{"formula": "Ag2SnBr4Cl2", "sg": "I4/mmm", "xc": "AM05", "remark": "without LO-TO splitting", "highest zone-center phonon frequency [cm-1]": 323}
{"formula": "spinel CdIn2O4", "sg": "Fd-3m", "xc": "PBEsol", "lattice constant a [Å]": 9.209, "density [g/cm³]": 6.908, "mean distance to the nearest neighbour [Å]": 2.191, "experiment": "a = 9.165 Å (spinel), density 6.92 g/cm³ (spinel, powder)"}
{"formula": "Pt2SSe3", "sg": "P-3m1, trigonal", "case": "ordered P-3m1 structure with 12% unlike-atom pairs", "xc": "LDA", "density of states within about 0.4 eV of the Fermi level [states/eV per atom]": 0.240}
{"formula": "Zr3TiO8", "sg": "I-42m, tetragonal", "case": "ε_biax = +1% in the (110) plane", "xc": "PBEsol", "volume [Å³/atom]": 11.0}
{"formula": "KScTi2O6", "sg": "Amm2", "xc": "MACE-MPA-0 (machine-learned potential)", "formation energy [eV/atom]": -3.03}
{"formula": "Na2PdC2", "sg": "P-3m1, trigonal", "case": "ε_biax = +2% in the (0001) plane", "xc": "PBEsol", "remark": "without LO-TO splitting", "highest zone-center phonon frequency [cm-1]": 1842, "experiment": "unstrained Na2PdC2 (P-3m1): highest zone-centre phonon 1862 cm⁻¹ (powder, Raman)"}
{"formula": "MoReS3Se", "sg": "P3m1, trigonal", "xc": "revPBE", "calculated band gap [eV]": 0.00}
{"formula": "Ru2Ni2SiGe3", "sg": "Pm, monoclinic", "xc": "PBE", "calculated band gap [eV]": 0.00}
{"formula": "Ag2Cd", "sg": "I4/mmm, tetragonal", "case": "ε_biax = -1.5% in the (001) plane", "xc": "PBEsol", "strain normal to the (001) plane [%]": 2.147}
{"formula": "PbCdSeTe", "sg": "R3m, rhombohedral", "case": "+0.8% uniaxial strain parallel to [0001]", "xc": "PBEsol", "remark": "without LO-TO splitting", "highest zone-center phonon frequency [cm-1]": 131}
{"formula": "WO3", "sg": "Pm-3m", "case": "-1.5% uniaxial strain along [111]", "xc": "PET-MAD-S 1.6 (machine-learned potential)", "energy relative to the unstrained cell [meV/atom]": 1.724, "uniaxial stress, positive in tension [GPa]": -2.650}
{"formula": "Cr2CO", "sg": "R-3m, rhombohedral", "xc": "PBE", "remark": "not the ground state", "net magnetic moment [μB/atom]": 0.69}
{"formula": "SnSeN2S", "sg": "I-4m2, tetragonal", "case": "+2% uniaxial strain parallel to [110]", "xc": "PBEsol", "lattice constant a [Å]": 3.577, "lattice constant c [Å]": 12.15, "density [g/cm³]": 5.508, "mean distance to the nearest neighbour [Å]": 2.102, "shortest distance from S to its first shell of neighbours [Å]": 2.494, "longest distance from S to its first shell of neighbours [Å]": 2.565}
{"formula": "CoPd", "sg": "P-6m2, hexagonal", "xc": "PBEsol", "lattice constant a [Å]": 2.652, "lattice constant c [Å]": 4.186, "density [g/cm³]": 10.77, "mean distance to the nearest neighbour [Å]": 2.593, "shortest distance from Pd to its first shell of neighbours [Å]": 2.593, "longest distance from Pd to its first shell of neighbours [Å]": 2.652}
{"formula": "Re2S3Se", "sg": "P3m1", "case": "on the lattice of W2S3Se", "xc": "PBE", "net magnetic moment [μB/atom]": 0.05}
{"formula": "DyLaRu6C4", "sg": "P6/mmm, hexagonal", "case": "+3.6% biaxial (11-20) strain at constant perpendicular cell length", "xc": "PET-OMat-S (machine-learned potential)", "energy relative to the unstrained cell [meV/atom]": 55.16, "mean in-plane stress, positive in tension [GPa]": 17.44}